## Sr2As (space group I4/mmm), Ge substituting for As, 1 in 10
r2SCAN+D3(BJ)-ATM results
calculated energy gap between occupied and unoccupied states: 0.000 eV

## scheelite-type LiBiF4
r2SCAN+D4 results
atomic volume: 12.9 Å3/atom
lab value: volume = 13.25 Å³/atom (diffraction)

## Ti3InS6 (space group P-3m1), neutral point defect Vac_Ti (site 2 of 2), 30 atoms per supercell, pure elements as reference
r2SCAN+rVV10 results
formation enthalpy: 3.62 eV

## Sc5Pd2Au (space group I4/mcm)
HSE06 results
electronic density of states near the Fermi level (within about 0.4 eV): 0.745 states/eV per atom

## Ba2Zn (space group I4/mmm), (110) surface, 11.5 Å film
PET-OMat-S (machine-learned potential) results
surface energy σ: 0.27 J m⁻²

## TiCu6Al6 (space group C2/m), neutral point defect Al_Cu (site 2 of 2), 26-atom simulation cell
HSE06 results
electronic density of states near the Fermi level (within about 0.4 eV): 0.230 states/eV per atom

## Mg4Pt2Ag (space group R-3m)
TM results
remark: doubtful: it includes the strain energy of another functional's geometry
formation energy from the elements: -0.48 eV/atom

## ordered Mg0.25Cd0.25Zn0.5O (space group Cmmm), point defect N_O (next to 2 Cd, 2 Mg and 2 Zn), 1 in every 16 substituted
PBE0 results
remark: doubtful
calculated max. energy gap near E_F: 1.987 eV

## Y6FeSb2 (space group P-62m), point defect Si_Sb, 1 in every 6 substituted
PBEsol results
electronic density of states near the Fermi level (within about 0.4 eV): 1.056 states/eV per atom
spin polarization near the Fermi level: 4.08 %
total spin magnetic moment of the cell: 0.664 μ_B
maximum atom-resolved spin moment: 1.180 μ_B

## ordered IrRhZnAl0.75In0.25 (space group P-42m)
r2SCAN+SOC results
remark: doubtful
electronic density of states near the Fermi level (within about 0.4 eV): 0.294 states/eV per atom

## RbKAuP (space group Ama2), neutral point defect H_i, 32 atoms per supercell, pure elements as reference
PET-OMat-S (machine-learned potential) results
formation enthalpy: 0.34 eV

## SrMg2CrN4 (space group Pmn21)
r2SCAN results
direction-averaged hole mass m_h (harmonic mean): 1.808 m_0